SrSi2 in P-3m1
functional: r²SCAN+rVV10
enthalpy of formation: -0.44 eV per atom
observed: SrSi2 (I41/amd): formation enthalpy = -120.9 kJ/mol (298 K, Knudsen effusion mass spectrometry and weight loss)

La4IrSe3 in Cmmm
functional: r²SCAN+rVV10
enthalpy of formation: -1.88 eV per atom